Simulation summary

Crystal; Space group; System; Theory; Result; experiment
tetragonal Cs2MnHF5; I4mm; -; DFT (PBE); volume 21.4 Å³/atom; -
rhombohedral TiFe; R-3m; -; PET-OMat-S (machine-learned potential); volume 12.9 Å³/atom; TiFe (Pm-3m): volume 13.18 Å³/atom (diffraction)
MnNi2; -; (110) thin film, about 8 Å thick; DFT (PBEsol); magnetic moment 1.61 μB/atom; -
cubic CaCr2S4; Fd-3m; -; PET-OMat-S (machine-learned potential); volume 21.0 Å³/atom; -